Computed values

compound	symmetry	system	method	remark	result	observed
CaY2Ru	P4/mmm	-	DFT (LDA)	doubtful	mean Fermi velocity 2.586 10⁵ m/s	-
pyrochlore Lu2Ti2O7	-	-	DFT-r2SCAN	without LO-TO splitting	top optical phonon 802 cm-1	-
LiBGeO4	I-4	constrained to the LiBSiO4 lattice	G0W0+BSE	-	binding energy of the lowest direct exciton 0.952 eV; energy of the lowest bright exciton 8.125 eV; refractive index at 589 nm with excitons 1.680	unstrained LiBGeO4 (I-4): refractive index 1.6857 (at 589 nm, middle principal value)
Mg2Y2Au2AgZn	P-4m2	-	DFT-PBEsol	-	phonon-limited resistivity at 300 K 27.3 μΩ cm	-
InAl2PAs2	I-4m2	under uniaxial strain of -2% in the [110] direction	DFT-r2SCAN	-	volume 23.6 Å³/atom	-
scheelite ZrGeO4	-	-	DFT (LDA)	-	volume 10.3 Å³/atom	volume 10.41 Å³/atom (diffraction)
Mn3Pb	P63/mmc	-	DFT-r2SCAN	doubtful	bulk modulus 62 GPa	-
CdWN2	P63mc	-	DFT-PBEsol	-	elastic constant C33 373.5 GPa; elastic constant C44 42.74 GPa; Poisson's ratio (Hill average) 0.301; longitudinal speed of sound in a polycrystal 5.342 km/s; transverse speed of sound in a polycrystal 2.849 km/s; elastic Debye temperature 415.6 K	-
AgHg2InSe2S2	Fmm2	-	r2SCAN+SOC	-	energy of mixing from AgHg2InS4 and AgHg2InSe4 in the I-42m structure 4.003 meV/atom	-
NaAuICl	R3m	-	DFT-HSE06	-	calculated smallest direct gap 3.809 eV	-
SnSi2	Imma	(001)-plane biaxial strain: -2.25%	MACE-MPA-0 (machine-learned potential)	-	volume 24.2 Å³/atom	-
Sb4Se3	R-3m	-	rVV10	without LO-TO splitting	top optical phonon 181 cm-1	-
AcF2I	P-3m1	uniaxial [1-100] strain of -2.4%, laterally clamped	r2SCAN+D3(BJ)	-	mean distance to the nearest neighbour 2.718 Å; shortest distance from I to its first shell of neighbours 3.398 Å; longest distance from I to its first shell of neighbours 3.586 Å	-
Be2HgZnSe4	Cm	sheared by +3.6% between the [100] and [010] axes	DFT-PBEsol	without LO-TO splitting	top optical phonon 510 cm-1	-
SrIr2O6	P-31m	-	r2SCAN+SOC	doubtful: the run may have ended in a false, metastable or unconverged electronic or spin state	net moment 0.06 μB/atom	-
Ba3SiO5	I4/mcm	-	mBEEF	-	calculated smallest direct gap 4.338 eV	-